DFT results

[GGA-PBE] AlGa2LuO6 [Cm, #8], at 3 GPa: volume = 11.8 Å^3/atom
[DFT-LDA] Cl2Pd [P42/mnm, #136]: volume = 19.8 Å^3/atom; vs experiment: Cl2Pd (Pnnm): volume = 23.33 Å³/atom (diffraction)
[GGA-PBE] RbLiNb2O6 [R3]: volume = 16.6 Å^3/atom
[GGA-PBEsol] wurtzite CdTe [P63mc, #186]: elastic stiffness c33 = 69.73 GPa, elastic stiffness c44 = 11.64 GPa, Poisson's ratio from the Hill-averaged bulk and shear moduli = 0.349, polycrystalline longitudinal sound velocity = 3.189 km/s, transverse acoustic velocity vT in polycrystalline form = 1.537 km/s, Debye temperature from elastic constants = 158.3 K; vs experiment: CdTe (cubic, F-43m): Debye temperature = 160 K; CdTe (zincblende, F-43m): Poisson's ratio = 0.41, longitudinal speed of sound = 3.4 km/s (300 K), transverse speed of sound = 1.7 km/s (300 K)
[r²SCAN] Mg5ZnSe6 [Cmmm] (remark: doubtful): average electron effective mass = 0.27 m₀
[r²SCAN] Pt2S2SeSnTe3, 2D sheet, +1.2% uniaxial strain along a shortest lattice vector: in-plane lateral strain = -0.277 %
[r²SCAN] ordered In0.5Al0.5P [P-4m2, #115], +1.6% biaxial strain in the (001) plane, other dimensions held: total energy per atom referenced to zero strain = 6.327 meV/atom, mean biaxial stress (tension positive) = 2.665 GPa
[r²SCAN] Fe3Mn [P4/mmm, #123] (remark: doubtful: the cell isn't fully relaxed): heat of formation = 0.19 eV atom⁻¹
[optB86b-vdW] B1 PbS, -0.75% biaxial strain in the (001) plane: lowest q = 0 optical phonon frequency ν_opt (minus sign if imaginary) = 70.15 1/cm
[mBJ] GeHfO8TiZr [I-4, #82], on the lattice of HfZrGeSiO8: calculated energy gap = 4.42 eV
[LAK] ZrO2 [P42/nmc], +0.5% uniaxial strain along [001]: calculated energy gap = 4.76 eV; vs experiment: unstrained ZrO2 (tetragonal, P42/nmc): band gap = 5.8 eV
[PET-OMAD-S (machine-learned potential)] hcp Rh [P63/mmc, #194], -1% uniaxial strain along [0001]: total energy per atom referenced to zero strain = 1.315 meV/atom, applied uniaxial stress (σ > 0 for tension) = -3.207 GPa